Computed values

When potassium sodium selenide (KNaSe) [Pnma, orthorhombic] is calculated with MACE-MPA-0 (machine-learned potential), the V/N is 28.6 Å^3/atom. Experiment gives it a volume of 28.00 Å³/atom (diffraction).

We ran PBE+D4 on a neutral Al-on-As antisite defect (Al_As) (site 3 of 4) in Al3In2As4Sb [Cm, monoclinic] (30-atom host supercell, chemical potentials taken from the elemental phases) (remark: doubtful: it includes the strain energy of another functional's geometry) and found that its ΔEf is 2.47 eV.

When zinc cadmium telluride (ZnCd3Te4) [P-43m, cubic] is calculated with MACE-MPA-0 (machine-learned potential), the largest normal-mode wavenumber at the simulation cell's Brillouin-zone center is 147.1 cm-1 and the energy of mixing ΔE_mix (reference states: ZnTe and CdTe, both in space group F-43m) is 7.043 meV per atom.

We ran LDA on the (11-20) surface of ferroelectric LiNbO3 [R3c] (5.1 Å film) and found that its electron affinity χ is 3.38 eV. In the lab, LiNbO3 (R3c) shows an electron affinity of 1.5 eV.

When a neutral vacancy on the Al sublattice (V_Al) in MgCuAl2 intermetallic [Cmcm, orthorhombic] (32-atom host supercell, chemical potentials taken from the elemental phases) is calculated with PET-OMat-S (machine-learned potential), the ΔEf is 1.38 eV.

We ran LDA on an O-on-P substitution (O_P) in AlGaPSb [R3m, rhombohedral] (1-in-7 replacement) and found that its average DOS within approximately ±0.4 eV of the Fermi level is 0.136 states/eV per atom.

When SnSiGe8C2 [Cm, monoclinic] is calculated with r2SCAN (remark: doubtful: the cell and its end members may not have kept one structure), the energy of mixing ΔE_mix (reference states: SnGe4C and SiGe4C, both in space group Cm) is -68.88 meV per atom.

We ran PBE on a (0001) surface slab of cobalt (about 14 Å thick, with palladium in place of the outermost cobalt) and found that its net magnetization is 1.28 μ_B/atom.

We ran r2SCAN on the (110) surface of V5S4 [I4/m] (12.5 Å film) and found that its average DOS within approximately ±0.2 eV of the Fermi level is 0.828 states/eV per atom.

When the (010) surface of Ge2BiSbTe5 [Cm] (12.3 Å film) is calculated with PBE, the surface energy is 0.10 J m⁻².

We ran PBEsol on a neutral vacancy on the B sublattice (V_B) (4-fold site) in alpha-bismuth triborate [C2, monoclinic] (supercell of 30 atoms) and found that its theoretical maximum bandgap in the neighbourhood of the Fermi energy is 2.949 eV and its theoretical HOMO-LUMO energy gap ΔEHL is 0.208 eV. Experiment gives undoped BiB3O6 (C2) a band gap of 4.55 eV (single crystal).

When a Sc-on-Ti substitution (Sc_Ti) in titanium monosilicide [Cmmm, orthorhombic] (1-in-16 replacement) is calculated with r²SCAN+SOC (remark: doubtful: it includes the strain energy of another functional's geometry), the substitution energy E_sub is 0.30 eV.